Relaxed structures from a DFT study of interstitial Pt in Si (Fd-3m)

They can include metastable forms and reference structures, such as a clean host or a free molecule. Learned potentials proposed many of the starting structures, and made any amorphous part.

A periodic cell (PtSi54, charge +1, net moment 1 μB), relaxed in r2SCAN with forces of up to 0.10 eV/Å left:
55
Lattice="8.1665 -8.1665 0 8.1665 0 8.1665 0 -8.1665 8.1665" pbc="T T T"
Si 7.469 -6.124 2.041
Si 4.762 -3.406 2.04
Si 2.044 -0.699 2.041
Si 8.863 -10.212 3.407
Si 6.122 -7.471 3.407
Si 3.404 -4.763 3.409
Si 7.527 -8.807 4.739
Si 10.259 -6.075 4.716
Si 4.749 -6.13 4.768
Si 2.037 -3.418 4.768
Si 7.463 -3.404 4.754
Si 4.762 -0.704 4.754
Si 8.843 -12.939 6.136
Si 6.189 -10.15 6.116
Si 11.567 -10.214 6.109
Si 3.394 -7.489 6.138
Si 8.896 -7.439 6.083
Si 6.119 -4.765 6.108
Si 10.247 -8.802 7.446
Si 7.533 -6.087 7.445
Si 7.489 -11.564 7.478
Si 4.77 -8.846 7.476
Si 1.976 -6.185 7.499
Si 12.932 -6.121 7.504
Si 4.759 -3.409 7.452
Si 10.213 -3.403 7.506
Si 7.436 -0.73 7.53
Si 11.546 -12.975 8.719
Si 6.129 -12.917 8.847
Si 3.417 -10.205 8.846
Si 8.853 -10.149 8.763
Si 6.193 -7.488 8.761
Si 8.804 -15.696 8.876
Si 14.24 -10.26 8.897
Si 11.57 -7.465 8.86
Si 8.869 -4.765 8.859
Si 10.07 -11.513 10.195
Si 7.497 -8.842 10.197
Si 12.924 -8.814 10.216
Si 4.817 -6.266 10.181
Si 10.205 -6.129 10.231
Si 7.521 -3.409 10.214
Pt 12.247 -12.252 10.89
Si 6.128 -10.206 11.55
Si 11.574 -15.689 11.564
Si 14.428 -12.987 11.586
Si 8.81 -12.927 11.566
Si 11.517 -10.07 11.601
Si 8.835 -7.494 11.582
Si 10.139 -8.847 13.019
Si 7.479 -6.186 13.015
Si 12.955 -11.528 13.062
Si 14.252 -15.7 14.333
Si 11.574 -12.927 14.327
Si 8.8 -10.249 14.335

A periodic cell (PtSi54, charge +1, net moment 1 μB), relaxed in HSE06 with forces of up to 0.10 eV/Å left:
55
Lattice="8.1665 -8.1665 0 8.1665 0 8.1665 0 -8.1665 8.1665" pbc="T T T"
Si 7.483 -6.143 2.05
Si 1.979 -0.697 2
Si 4.766 -3.417 2.055
Si 8.856 -10.218 3.423
Si 6.133 -7.499 3.422
Si 3.413 -4.776 3.42
Si 7.496 -8.856 4.775
Si 4.777 -6.136 4.768
Si 10.096 -6.133 4.835
Si 2.054 -3.416 4.767
Si 7.485 -3.425 4.772
Si 4.772 -0.736 4.774
Si 8.872 -12.936 6.14
Si 11.573 -10.235 6.141
Si 3.426 -7.499 6.132
Si 6.136 -4.788 6.137
Si 6.195 -10.219 6.18
Si 8.856 -7.557 6.184
Si 7.522 -11.601 7.527
Si 4.775 -8.863 7.495
Si 10.24 -8.886 7.528
Si 2.058 -6.139 7.473
Si 7.503 -6.139 7.494
Si 12.936 -6.13 7.543
Si 4.776 -3.419 7.477
Si 10.142 -3.338 7.52
Si 7.458 -0.653 7.452
Si 8.826 -15.64 8.82
Si 11.581 -12.947 8.818
Si 14.281 -10.19 8.821
Si 6.2 -7.561 8.845
Si 6.134 -12.941 8.879
Si 8.891 -10.255 8.895
Si 3.418 -10.213 8.863
Si 11.576 -7.495 8.879
Si 8.85 -4.777 8.861
Si 4.8 -6.168 10.079
Si 7.527 -8.89 10.245
Si 12.947 -8.846 10.213
Si 10.219 -6.124 10.219
Si 7.508 -3.343 10.164
Si 10.255 -11.617 10.251
Si 11.585 -15.808 11.509
Si 14.443 -12.942 11.507
Si 8.829 -12.954 11.578
Si 6.137 -10.241 11.581
Si 11.589 -10.188 11.577
Si 8.876 -7.496 11.579
Pt 12.327 -13.686 12.333
Si 10.226 -8.845 12.938
Si 7.539 -6.129 12.938
Si 12.935 -11.456 13.001
Si 14.263 -15.623 14.265
Si 8.823 -10.186 14.27
Si 11.542 -12.898 14.461

A periodic cell (PtSi54), relaxed in HSE06 with forces of up to 0.18 eV/Å left:
55
Lattice="8.1665 -8.1665 0 8.1665 0 8.1665 0 -8.1665 8.1665" pbc="T T T"
Si 4.762 -3.413 2.045
Si 1.986 -0.716 1.969
Si 7.492 -6.13 2.055
Si 8.851 -10.21 3.409
Si 6.141 -7.5 3.424
Si 3.409 -4.772 3.418
Si 7.496 -8.863 4.784
Si 10.136 -6.183 4.792
Si 4.772 -6.138 4.767
Si 2.049 -3.406 4.763
Si 7.486 -3.422 4.766
Si 4.744 -0.734 4.754
Si 8.873 -12.937 6.142
Si 11.578 -10.238 6.149
Si 3.42 -7.495 6.142
Si 6.135 -4.787 6.137
Si 6.171 -10.219 6.18
Si 8.845 -7.533 6.18
Si 7.443 -0.635 7.437
Si 7.521 -11.594 7.52
Si 4.786 -8.855 7.495
Si 10.226 -8.881 7.515
Si 2.062 -6.127 7.488
Si 7.49 -6.146 7.501
Si 12.912 -6.112 7.537
Si 4.773 -3.428 7.489
Si 10.153 -3.346 7.492
Si 8.819 -15.641 8.819
Si 3.412 -10.218 8.842
Si 14.278 -10.177 8.818
Si 8.861 -4.774 8.842
Si 11.595 -12.956 8.856
Si 6.135 -12.94 8.876
Si 8.885 -10.248 8.897
Si 6.168 -7.533 8.869
Si 11.577 -7.505 8.875
Si 4.808 -6.157 10.143
Si 7.527 -3.34 10.13
Si 10.247 -11.615 10.248
Si 7.516 -8.881 10.238
Si 12.937 -8.853 10.226
Si 10.222 -6.127 10.209
Si 11.495 -15.803 11.54
Si 14.448 -12.855 11.527
Si 8.848 -12.957 11.599
Si 6.128 -10.235 11.583
Si 11.589 -10.213 11.594
Si 8.872 -7.493 11.578
Pt 12.499 -13.851 12.474
Si 12.989 -11.498 12.949
Si 10.229 -8.846 12.93
Si 7.538 -6.107 12.915
Si 14.239 -15.601 14.247
Si 8.815 -10.175 14.271
Si 11.519 -12.897 14.429

A periodic cell (PtSi54, charge -1, net moment 1 μB), relaxed in HSE06 with forces of up to 0.15 eV/Å left:
55
Lattice="8.1665 -8.1665 0 8.1665 0 8.1665 0 -8.1665 8.1665" pbc="T T T"
Si 7.492 -6.132 2.048
Si 4.764 -3.414 2.037
Si 1.987 -0.71 1.972
Si 8.851 -10.209 3.412
Si 6.141 -7.502 3.422
Si 3.412 -4.775 3.414
Si 4.751 -0.736 4.747
Si 7.498 -8.864 4.788
Si 10.135 -6.176 4.79
Si 4.774 -6.138 4.763
Si 2.049 -3.407 4.762
Si 7.491 -3.422 4.762
Si 8.872 -12.941 6.143
Si 11.581 -10.236 6.148
Si 3.416 -7.497 6.141
Si 6.135 -4.784 6.138
Si 6.163 -10.218 6.181
Si 8.847 -7.527 6.182
Si 7.454 -0.647 7.429
Si 7.515 -11.597 7.516
Si 4.784 -8.851 7.498
Si 10.231 -8.877 7.513
Si 2.062 -6.125 7.489
Si 7.488 -6.145 7.502
Si 12.917 -6.119 7.511
Si 4.77 -3.424 7.489
Si 10.145 -3.338 7.495
Si 8.818 -15.644 8.819
Si 3.409 -10.216 8.847
Si 14.282 -10.177 8.819
Si 8.858 -4.772 8.847
Si 6.129 -12.952 8.87
Si 11.597 -12.957 8.859
Si 8.882 -10.245 8.894
Si 6.162 -7.526 8.879
Si 11.586 -7.497 8.871
Si 7.521 -3.343 10.135
Si 10.244 -11.61 10.248
Si 7.518 -8.882 10.238
Si 12.937 -8.853 10.217
Si 4.8 -6.149 10.15
Si 10.22 -6.127 10.202
Si 11.501 -15.799 11.549
Si 14.443 -12.862 11.537
Si 8.846 -12.958 11.599
Si 6.13 -10.241 11.585
Si 11.593 -10.21 11.595
Si 8.878 -7.494 11.582
Pt 12.497 -13.852 12.496
Si 12.981 -11.498 12.95
Si 10.23 -8.853 12.926
Si 7.542 -6.112 12.909
Si 14.24 -15.601 14.236
Si 8.82 -10.179 14.28
Si 11.516 -12.896 14.439

A periodic cell (PtSi54, charge +4), relaxed in HSE06:
55
Lattice="8.1665 -8.1665 0 8.1665 0 8.1665 0 -8.1665 8.1665" pbc="T T T"
Si 7.456 -6.134 2.029
Si 4.756 -3.409 2.044
Si 2.03 -0.709 2.027
Si 8.873 -10.202 3.416
Si 6.135 -7.458 3.421
Si 3.408 -4.759 3.403
Si 7.531 -8.807 4.744
Si 4.755 -6.115 4.759
Si 10.221 -6.121 4.768
Si 2.05 -3.412 4.759
Si 7.459 -3.403 4.756
Si 4.763 -0.708 4.757
Si 8.84 -12.905 6.106
Si 11.56 -10.211 6.099
Si 6.21 -10.127 6.135
Si 3.425 -7.48 6.115
Si 8.871 -7.475 6.137
Si 6.134 -4.783 6.097
Si 4.808 -3.374 7.42
Si 7.485 -11.595 7.504
Si 4.738 -8.848 7.502
Si 10.259 -8.829 7.481
Si 1.947 -6.2 7.479
Si 7.52 -6.085 7.476
Si 12.939 -6.129 7.515
Si 10.201 -3.387 7.516
Si 7.464 -0.696 7.477
Si 11.609 -12.951 8.651
Si 8.861 -10.151 8.802
Si 14.282 -10.217 8.845
Si 6.199 -7.479 8.797
Si 8.801 -15.694 8.87
Si 6.112 -12.922 8.854
Si 3.41 -10.218 8.855
Si 11.569 -7.464 8.859
Si 8.874 -4.766 8.857
Si 10.03 -11.633 10.219
Si 7.48 -8.859 10.246
Si 12.993 -8.779 10.184
Si 4.694 -6.3 10.191
Si 10.225 -6.112 10.223
Si 7.554 -3.349 10.177
Pt 12.236 -12.242 10.888
Si 8.85 -7.476 11.535
Si 11.512 -15.723 11.595
Si 8.776 -12.993 11.606
Si 14.454 -12.875 11.557
Si 6.108 -10.224 11.557
Si 11.649 -10.025 11.599
Si 10.134 -8.855 12.983
Si 7.468 -6.186 12.976
Si 12.908 -11.569 13.128
Si 14.242 -15.676 14.3
Si 8.815 -10.252 14.304
Si 11.528 -12.963 14.36

A periodic cell (PtSi54, charge -2), relaxed in HSE06 with forces of up to 0.18 eV/Å left:
55
Lattice="8.1665 -8.1665 0 8.1665 0 8.1665 0 -8.1665 8.1665" pbc="T T T"
Si 7.487 -6.123 2.018
Si 4.767 -3.406 2.015
Si 2.004 -0.712 2.004
Si 8.845 -10.211 3.427
Si 6.128 -7.487 3.392
Si 3.403 -4.766 3.39
Si 4.766 -6.126 4.745
Si 7.489 -8.846 4.768
Si 10.204 -6.103 4.767
Si 2.044 -3.404 4.766
Si 7.495 -3.406 4.753
Si 4.789 -0.7 4.753
Si 8.847 -12.945 6.121
Si 6.117 -10.209 6.126
Si 11.584 -10.209 6.121
Si 3.404 -7.484 6.127
Si 8.856 -7.477 6.123
Si 6.127 -4.767 6.127
Si 12.926 -6.117 7.432
Si 7.484 -11.576 7.476
Si 4.772 -8.846 7.48
Si 10.221 -8.843 7.474
Si 2.044 -6.118 7.481
Si 7.49 -6.135 7.48
Si 4.758 -3.406 7.482
Si 10.127 -3.316 7.545
Si 7.54 -0.737 7.521
Si 8.85 -15.65 8.846
Si 6.109 -12.952 8.827
Si 8.853 -10.21 8.845
Si 11.591 -7.467 8.826
Si 11.581 -12.945 8.857
Si 3.405 -10.195 8.856
Si 14.285 -10.213 8.852
Si 6.123 -7.483 8.854
Si 8.835 -4.771 8.858
Si 10.213 -11.569 10.205
Si 7.493 -8.852 10.206
Si 12.927 -8.845 10.185
Si 4.766 -6.136 10.206
Si 10.214 -6.129 10.18
Si 7.504 -3.376 10.182
Si 11.509 -15.727 11.546
Si 8.85 -12.94 11.569
Si 14.348 -12.884 11.556
Si 6.127 -10.225 11.567
Si 11.578 -10.204 11.572
Si 8.864 -7.485 11.567
Si 12.904 -11.556 12.942
Si 10.214 -8.85 12.919
Si 7.505 -6.153 12.925
Pt 12.871 -14.26 12.966
Si 8.843 -10.199 14.298
Si 14.349 -15.717 14.352
Si 11.473 -12.843 14.395

A periodic cell (PtSi54, charge +3, net moment 1 μB), relaxed in HSE06:
55
Lattice="8.1665 -8.1665 0 8.1665 0 8.1665 0 -8.1665 8.1665" pbc="T T T"
Si 7.463 -6.127 2.035
Si 4.758 -3.409 2.042
Si 2.037 -0.705 2.034
Si 8.868 -10.207 3.412
Si 6.13 -7.464 3.413
Si 3.407 -4.76 3.406
Si 7.523 -8.813 4.739
Si 10.229 -6.108 4.749
Si 4.754 -6.121 4.76
Si 2.046 -3.413 4.76
Si 7.458 -3.4 4.759
Si 4.766 -0.71 4.759
Si 8.852 -12.915 6.123
Si 6.189 -10.151 6.112
Si 11.561 -10.212 6.103
Si 3.417 -7.478 6.126
Si 8.873 -7.467 6.113
Si 6.126 -4.776 6.1
Si 4.795 -3.38 7.433
Si 7.48 -11.587 7.49
Si 4.746 -8.856 7.486
Si 10.254 -8.816 7.464
Si 1.974 -6.183 7.502
Si 7.525 -6.084 7.46
Si 12.938 -6.124 7.511
Si 10.206 -3.394 7.513
Si 7.46 -0.702 7.501
Si 11.598 -12.947 8.683
Si 8.851 -10.153 8.77
Si 6.194 -7.492 8.762
Si 8.809 -15.689 8.876
Si 6.118 -12.921 8.853
Si 3.411 -10.215 8.854
Si 14.271 -10.228 8.866
Si 11.566 -7.46 8.855
Si 8.874 -4.769 8.854
Si 10.039 -11.548 10.246
Si 7.485 -8.852 10.229
Si 12.964 -8.787 10.189
Si 4.772 -6.299 10.219
Si 10.218 -6.117 10.225
Si 7.546 -3.374 10.185
Pt 12.245 -12.25 10.889
Si 14.455 -12.953 11.535
Si 11.536 -15.715 11.591
Si 8.786 -12.963 11.596
Si 6.114 -10.219 11.555
Si 11.564 -10.035 11.565
Si 8.846 -7.483 11.551
Si 10.136 -8.843 13.017
Si 7.481 -6.183 13.01
Si 12.907 -11.56 13.095
Si 14.245 -15.687 14.316
Si 11.539 -12.956 14.348
Si 8.807 -10.252 14.321

A periodic cell (PtSi54, charge +2, net moment 2 μB), relaxed in HSE06:
55
Lattice="8.1665 -8.1665 0 8.1665 0 8.1665 0 -8.1665 8.1665" pbc="T T T"
Si 7.462 -6.13 2.032
Si 4.761 -3.408 2.041
Si 2.035 -0.705 2.031
Si 8.869 -10.205 3.415
Si 6.13 -7.465 3.416
Si 3.405 -4.762 3.407
Si 7.53 -8.806 4.742
Si 10.24 -6.095 4.742
Si 4.751 -6.125 4.761
Si 2.041 -3.417 4.763
Si 7.463 -3.406 4.751
Si 4.76 -0.702 4.753
Si 8.835 -12.929 6.119
Si 11.563 -10.213 6.106
Si 6.208 -10.126 6.148
Si 3.406 -7.497 6.119
Si 8.882 -7.453 6.114
Si 6.123 -4.773 6.105
Si 4.775 -3.396 7.437
Si 7.498 -11.573 7.495
Si 4.758 -8.837 7.495
Si 10.251 -8.814 7.461
Si 1.958 -6.208 7.468
Si 7.522 -6.084 7.461
Si 12.936 -6.124 7.507
Si 10.209 -3.396 7.51
Si 7.451 -0.716 7.499
Si 11.544 -12.964 8.679
Si 8.86 -10.142 8.797
Si 6.193 -7.474 8.796
Si 8.801 -15.696 8.873
Si 6.123 -12.918 8.85
Si 3.416 -10.211 8.853
Si 14.26 -10.24 8.871
Si 11.572 -7.467 8.861
Si 8.868 -4.763 8.862
Si 10.057 -11.606 10.168
Si 7.487 -8.847 10.22
Si 12.959 -8.799 10.2
Si 4.725 -6.277 10.163
Si 10.214 -6.121 10.222
Si 7.536 -3.376 10.199
Pt 12.245 -12.255 10.894
Si 11.539 -15.705 11.58
Si 8.796 -12.96 11.582
Si 14.44 -12.897 11.611
Si 6.117 -10.214 11.558
Si 11.607 -10.06 11.616
Si 8.845 -7.488 11.561
Si 10.14 -8.862 12.983
Si 7.472 -6.192 12.983
Si 12.956 -11.538 13.102
Si 14.249 -15.688 14.319
Si 11.558 -12.939 14.344
Si 8.81 -10.252 14.318

A periodic cell (PtSi54, charge +2), relaxed in HSE06 with forces of up to 0.20 eV/Å left:
55
Lattice="8.1665 -8.1665 0 8.1665 0 8.1665 0 -8.1665 8.1665" pbc="T T T"
Si 7.47 -6.123 2.041
Si 4.759 -3.406 2.041
Si 2.044 -0.701 2.043
Si 8.863 -10.215 3.407
Si 6.121 -7.468 3.405
Si 3.406 -4.763 3.406
Si 7.513 -8.819 4.733
Si 10.234 -6.099 4.735
Si 4.753 -6.122 4.764
Si 2.046 -3.413 4.762
Si 7.458 -3.397 4.768
Si 4.769 -0.712 4.767
Si 8.866 -12.921 6.143
Si 6.164 -10.179 6.083
Si 11.561 -10.212 6.11
Si 3.412 -7.467 6.147
Si 8.874 -7.463 6.091
Si 6.124 -4.773 6.107
Si 4.784 -3.387 7.444
Si 7.465 -11.581 7.471
Si 4.754 -8.87 7.467
Si 10.241 -8.81 7.455
Si 2.002 -6.156 7.53
Si 7.527 -6.094 7.451
Si 12.938 -6.123 7.505
Si 10.208 -3.397 7.507
Si 7.458 -0.705 7.522
Si 11.595 -12.941 8.722
Si 8.834 -10.169 8.737
Si 6.18 -7.512 8.73
Si 3.41 -10.213 8.85
Si 11.563 -7.457 8.847
Si 8.874 -4.771 8.847
Si 8.82 -15.683 8.88
Si 6.12 -12.922 8.853
Si 14.264 -10.236 8.878
Si 7.49 -8.847 10.214
Si 12.937 -8.793 10.191
Si 4.848 -6.305 10.245
Si 10.211 -6.123 10.225
Si 7.538 -3.398 10.19
Si 10.035 -11.476 10.264
Pt 12.247 -12.253 10.892
Si 14.463 -13.026 11.516
Si 11.485 -10.031 11.535
Si 11.562 -15.709 11.59
Si 8.793 -12.937 11.59
Si 6.122 -10.214 11.555
Si 8.841 -7.489 11.566
Si 10.153 -8.824 13.05
Si 7.497 -6.167 13.043
Si 12.904 -11.561 13.059
Si 14.257 -15.692 14.325
Si 11.548 -12.95 14.337
Si 8.806 -10.241 14.33

A periodic cell (PtSi54, charge +1, net moment 1 μB), relaxed in DD-RSH-CAM:
55
Lattice="8.1665 -8.1665 0 8.1665 0 8.1665 0 -8.1665 8.1665" pbc="T T T"
Si 7.483 -6.142 2.05
Si 1.979 -0.698 2
Si 4.766 -3.416 2.055
Si 8.856 -10.218 3.422
Si 6.134 -7.499 3.422
Si 3.413 -4.776 3.42
Si 7.496 -8.856 4.776
Si 4.777 -6.136 4.768
Si 10.098 -6.14 4.835
Si 2.054 -3.415 4.767
Si 7.486 -3.426 4.772
Si 4.768 -0.734 4.772
Si 8.872 -12.936 6.14
Si 11.574 -10.234 6.141
Si 3.426 -7.5 6.132
Si 6.136 -4.788 6.137
Si 6.194 -10.217 6.18
Si 8.854 -7.557 6.184
Si 7.521 -11.601 7.527
Si 4.775 -8.863 7.496
Si 10.239 -8.885 7.528
Si 2.059 -6.139 7.475
Si 7.503 -6.139 7.495
Si 12.933 -6.127 7.539
Si 4.775 -3.42 7.478
Si 10.143 -3.339 7.521
Si 7.458 -0.653 7.452
Si 8.827 -15.641 8.82
Si 11.584 -12.949 8.822
Si 14.281 -10.191 8.821
Si 6.199 -7.56 8.844
Si 6.133 -12.942 8.878
Si 8.891 -10.255 8.896
Si 3.417 -10.214 8.862
Si 11.577 -7.494 8.877
Si 8.85 -4.777 8.86
Si 4.803 -6.17 10.085
Si 7.526 -8.888 10.245
Si 12.946 -8.846 10.213
Si 10.219 -6.124 10.219
Si 7.51 -3.343 10.164
Si 10.255 -11.617 10.252
Si 11.578 -15.805 11.509
Si 14.441 -12.935 11.506
Si 8.832 -12.958 11.579
Si 6.136 -10.24 11.582
Si 11.592 -10.191 11.578
Si 8.875 -7.496 11.579
Pt 12.327 -13.687 12.334
Si 10.226 -8.846 12.937
Si 7.536 -6.126 12.937
Si 12.942 -11.458 13
Si 14.263 -15.622 14.264
Si 8.824 -10.188 14.271
Si 11.538 -12.896 14.456

A periodic cell (PtSi54), relaxed in DD-RSH-CAM with forces of up to 0.17 eV/Å left:
55
Lattice="8.1665 -8.1665 0 8.1665 0 8.1665 0 -8.1665 8.1665" pbc="T T T"
Si 4.763 -3.413 2.044
Si 1.985 -0.718 1.968
Si 7.492 -6.13 2.055
Si 8.851 -10.21 3.41
Si 6.14 -7.5 3.424
Si 3.409 -4.772 3.418
Si 7.496 -8.862 4.784
Si 10.136 -6.184 4.793
Si 4.772 -6.138 4.766
Si 2.049 -3.406 4.763
Si 7.486 -3.423 4.765
Si 4.743 -0.733 4.753
Si 8.873 -12.937 6.142
Si 11.578 -10.238 6.149
Si 3.42 -7.495 6.142
Si 6.134 -4.787 6.138
Si 6.172 -10.218 6.181
Si 8.844 -7.534 6.181
Si 7.442 -0.635 7.436
Si 7.52 -11.594 7.519
Si 4.786 -8.854 7.495
Si 10.226 -8.881 7.515
Si 2.062 -6.127 7.489
Si 7.49 -6.146 7.501
Si 12.91 -6.11 7.535
Si 4.772 -3.429 7.489
Si 10.152 -3.345 7.494
Si 8.819 -15.641 8.82
Si 3.413 -10.218 8.842
Si 14.279 -10.177 8.818
Si 8.861 -4.774 8.842
Si 11.596 -12.957 8.857
Si 6.134 -12.941 8.876
Si 8.885 -10.248 8.898
Si 6.169 -7.534 8.869
Si 11.578 -7.505 8.875
Si 4.809 -6.158 10.145
Si 7.529 -3.339 10.129
Si 10.247 -11.616 10.248
Si 7.516 -8.881 10.238
Si 12.937 -8.854 10.226
Si 10.222 -6.127 10.209
Si 11.493 -15.802 11.538
Si 14.446 -12.853 11.525
Si 8.849 -12.958 11.6
Si 6.128 -10.235 11.583
Si 11.59 -10.214 11.594
Si 8.872 -7.493 11.579
Pt 12.499 -13.851 12.475
Si 12.991 -11.498 12.95
Si 10.23 -8.846 12.929
Si 7.537 -6.106 12.914
Si 14.239 -15.601 14.247
Si 8.815 -10.174 14.271
Si 11.516 -12.894 14.427

A periodic cell (PtSi54, charge -1, net moment 1 μB), relaxed in DD-RSH-CAM with forces of up to 0.17 eV/Å left:
55
Lattice="8.1665 -8.1665 0 8.1665 0 8.1665 0 -8.1665 8.1665" pbc="T T T"
Si 7.492 -6.132 2.049
Si 4.764 -3.415 2.037
Si 1.984 -0.714 1.97
Si 8.851 -10.209 3.415
Si 6.141 -7.502 3.423
Si 3.412 -4.775 3.415
Si 4.748 -0.736 4.746
Si 7.498 -8.864 4.787
Si 10.133 -6.179 4.792
Si 4.774 -6.138 4.762
Si 2.049 -3.408 4.761
Si 7.491 -3.424 4.761
Si 8.872 -12.94 6.145
Si 11.58 -10.236 6.149
Si 3.417 -7.496 6.141
Si 6.134 -4.784 6.139
Si 6.165 -10.215 6.184
Si 8.845 -7.529 6.184
Si 7.453 -0.646 7.429
Si 7.515 -11.596 7.516
Si 4.783 -8.851 7.497
Si 10.231 -8.877 7.513
Si 2.063 -6.125 7.488
Si 7.488 -6.145 7.5
Si 12.916 -6.117 7.511
Si 4.769 -3.425 7.488
Si 10.145 -3.338 7.497
Si 8.819 -15.642 8.82
Si 3.411 -10.216 8.849
Si 14.281 -10.177 8.82
Si 8.858 -4.773 8.848
Si 6.13 -12.951 8.871
Si 11.597 -12.957 8.861
Si 8.882 -10.246 8.894
Si 6.163 -7.527 8.877
Si 11.585 -7.498 8.872
Si 4.802 -6.152 10.149
Si 7.525 -3.34 10.133
Si 10.244 -11.61 10.246
Si 7.518 -8.882 10.237
Si 12.937 -8.853 10.218
Si 10.221 -6.127 10.202
Si 11.496 -15.798 11.545
Si 14.442 -12.858 11.534
Si 8.849 -12.959 11.6
Si 6.13 -10.24 11.585
Si 11.594 -10.213 11.596
Si 8.878 -7.494 11.582
Pt 12.495 -13.85 12.493
Si 10.231 -8.853 12.925
Si 7.541 -6.11 12.908
Si 12.984 -11.497 12.952
Si 14.242 -15.603 14.238
Si 8.82 -10.179 14.278
Si 11.513 -12.894 14.438

A periodic cell (PtSi54, charge +4), relaxed in DD-RSH-CAM:
55
Lattice="8.1665 -8.1665 0 8.1665 0 8.1665 0 -8.1665 8.1665" pbc="T T T"
Si 7.456 -6.135 2.03
Si 4.755 -3.409 2.045
Si 2.032 -0.709 2.029
Si 8.873 -10.201 3.417
Si 6.133 -7.459 3.42
Si 3.409 -4.759 3.404
Si 7.534 -8.802 4.747
Si 4.753 -6.118 4.764
Si 10.228 -6.115 4.766
Si 2.048 -3.415 4.761
Si 7.461 -3.405 4.754
Si 4.762 -0.709 4.754
Si 8.836 -12.909 6.104
Si 11.561 -10.212 6.098
Si 6.214 -10.125 6.134
Si 3.418 -7.483 6.116
Si 8.877 -7.471 6.136
Si 6.133 -4.782 6.097
Si 4.8 -3.381 7.423
Si 7.487 -11.589 7.506
Si 4.743 -8.846 7.502
Si 10.262 -8.827 7.481
Si 1.943 -6.199 7.481
Si 7.523 -6.083 7.476
Si 12.94 -6.128 7.516
Si 10.203 -3.39 7.515
Si 7.458 -0.7 7.477
Si 11.6 -12.958 8.657
Si 8.868 -10.152 8.805
Si 14.275 -10.223 8.845
Si 6.201 -7.476 8.799
Si 8.799 -15.699 8.868
Si 6.115 -12.92 8.853
Si 3.411 -10.216 8.851
Si 11.571 -7.463 8.862
Si 8.874 -4.763 8.86
Si 10.035 -11.627 10.218
Si 7.483 -8.859 10.241
Si 12.99 -8.784 10.187
Si 4.7 -6.296 10.189
Si 10.223 -6.113 10.228
Si 7.551 -3.348 10.181
Pt 12.236 -12.244 10.889
Si 8.848 -7.475 11.539
Si 11.515 -15.719 11.593
Si 8.78 -12.992 11.601
Si 14.45 -12.879 11.559
Si 6.111 -10.224 11.553
Si 11.639 -10.031 11.599
Si 10.131 -8.858 12.98
Si 7.461 -6.184 12.972
Si 12.918 -11.559 13.123
Si 14.239 -15.678 14.298
Si 8.813 -10.253 14.304
Si 11.536 -12.958 14.356

A periodic cell (PtSi54, charge -2), relaxed in DD-RSH-CAM with forces of up to 0.15 eV/Å left:
55
Lattice="8.1665 -8.1665 0 8.1665 0 8.1665 0 -8.1665 8.1665" pbc="T T T"
Si 7.486 -6.123 2.018
Si 4.767 -3.408 2.015
Si 2.002 -0.714 2.004
Si 8.845 -10.211 3.432
Si 6.127 -7.487 3.393
Si 3.404 -4.767 3.392
Si 4.766 -6.126 4.743
Si 7.488 -8.846 4.768
Si 10.2 -6.104 4.765
Si 2.045 -3.405 4.765
Si 7.494 -3.407 4.752
Si 4.788 -0.704 4.751
Si 8.848 -12.943 6.124
Si 6.118 -10.208 6.128
Si 11.582 -10.21 6.123
Si 3.405 -7.483 6.127
Si 8.854 -7.479 6.125
Si 6.126 -4.768 6.126
Si 12.926 -6.118 7.438
Si 7.485 -11.574 7.476
Si 4.771 -8.845 7.478
Si 10.219 -8.844 7.474
Si 2.045 -6.119 7.479
Si 7.489 -6.134 7.478
Si 4.759 -3.406 7.48
Si 10.128 -3.319 7.545
Si 7.539 -0.736 7.521
Si 8.85 -15.648 8.848
Si 6.112 -12.95 8.829
Si 8.853 -10.21 8.847
Si 11.588 -7.47 8.829
Si 11.58 -12.944 8.856
Si 3.407 -10.196 8.858
Si 14.282 -10.213 8.854
Si 6.123 -7.484 8.853
Si 8.835 -4.774 8.86
Si 10.213 -11.568 10.203
Si 7.494 -8.852 10.205
Si 12.928 -8.843 10.185
Si 4.766 -6.136 10.202
Si 10.216 -6.129 10.18
Si 7.506 -3.373 10.182
Si 11.508 -15.726 11.545
Si 8.849 -12.939 11.567
Si 14.348 -12.884 11.555
Si 6.128 -10.226 11.565
Si 11.577 -10.203 11.571
Si 8.864 -7.486 11.566
Si 12.905 -11.552 12.94
Si 10.216 -8.849 12.919
Si 7.509 -6.152 12.923
Pt 12.872 -14.261 12.966
Si 8.843 -10.199 14.296
Si 14.348 -15.717 14.352
Si 11.475 -12.844 14.394

A periodic cell (PtSi54, charge +3, net moment 1 μB), relaxed in DD-RSH-CAM:
55
Lattice="8.1665 -8.1665 0 8.1665 0 8.1665 0 -8.1665 8.1665" pbc="T T T"
Si 7.464 -6.127 2.036
Si 4.758 -3.409 2.042
Si 2.037 -0.705 2.034
Si 8.867 -10.208 3.411
Si 6.13 -7.465 3.413
Si 3.407 -4.76 3.406
Si 7.524 -8.812 4.739
Si 10.231 -6.106 4.748
Si 4.754 -6.121 4.76
Si 2.046 -3.413 4.761
Si 7.458 -3.401 4.758
Si 4.765 -0.709 4.758
Si 8.851 -12.916 6.123
Si 6.191 -10.15 6.114
Si 11.562 -10.213 6.103
Si 3.417 -7.478 6.126
Si 8.875 -7.465 6.111
Si 6.126 -4.775 6.101
Si 4.791 -3.384 7.436
Si 7.481 -11.586 7.491
Si 4.747 -8.856 7.487
Si 10.254 -8.815 7.464
Si 1.972 -6.184 7.501
Si 7.526 -6.084 7.46
Si 12.937 -6.124 7.511
Si 10.207 -3.394 7.513
Si 7.458 -0.704 7.503
Si 11.592 -12.951 8.686
Si 8.851 -10.152 8.77
Si 6.195 -7.493 8.762
Si 8.808 -15.69 8.875
Si 6.119 -12.921 8.853
Si 3.411 -10.215 8.853
Si 14.269 -10.23 8.867
Si 11.567 -7.461 8.856
Si 8.874 -4.768 8.855
Si 10.043 -11.547 10.241
Si 7.486 -8.851 10.228
Si 12.961 -8.79 10.193
Si 4.773 -6.295 10.213
Si 10.218 -6.118 10.226
Si 7.542 -3.377 10.189
Pt 12.245 -12.25 10.889
Si 14.451 -12.955 11.541
Si 11.539 -15.712 11.587
Si 8.789 -12.961 11.592
Si 6.114 -10.218 11.554
Si 11.562 -10.038 11.57
Si 8.845 -7.483 11.552
Si 10.136 -8.843 13.017
Si 7.481 -6.183 13.01
Si 12.912 -11.556 13.093
Si 14.245 -15.687 14.316
Si 11.543 -12.952 14.345
Si 8.806 -10.252 14.32
